Simulation summary

calcite-type NiCO3 was studied in HISS, where its calculated Eg (HISS) equals 6.60 eV and its calculated Eg^dir − Eg (HISS) equals 0.02 eV.
KAgF2 in I41/amd was studied in HISS, where its calculated Eg (HISS) equals 4.30 eV and its calculated Eg^dir − Eg (HISS) equals 0.52 eV.
Cs2CdI4 in C2221 was studied in HISS, where its calculated Eg (HISS) equals 4.46 eV and its calculated Eg^dir − Eg (HISS) equals 0.00 eV.
Within HISS, tetragonal CsAuBr3 perovskite in I4/mmm is found to have a calculated Eg (HISS) of 0.93 eV and a calculated Eg^dir − Eg (HISS) of 0.05 eV. As measured, it has a band gap of 1.6 eV (optical measurement).
CaBi2S4 in R-3m, #166 was studied in HISS, where its calculated Eg (HISS) equals 2.14 eV and its calculated Eg^dir − Eg (HISS) equals 0.00 eV.
LiMgP in P-43m, #215 was studied in HISS, where its calculated Eg (HISS) equals 2.59 eV and its calculated Eg^dir − Eg (HISS) equals 0.00 eV. In experiments on LiMgP (F-43m), the optical gap is 2.43 eV (taken as a direct gap, at an unstated temperature).
BaBiTeS2 in Pm was studied in HISS, where its calculated Eg (HISS) equals 0.69 eV and its calculated Eg^dir − Eg (HISS) equals 0.17 eV.